First-principles data

[vdW-DF3-opt2] 2H-molybdenum(IV) selenide: formation energy from the elements = -0.69 eV per atom [measured: formation enthalpy = -234.2 kJ/mol (powder, 298.15 K, fluorine-combustion calorimetry)]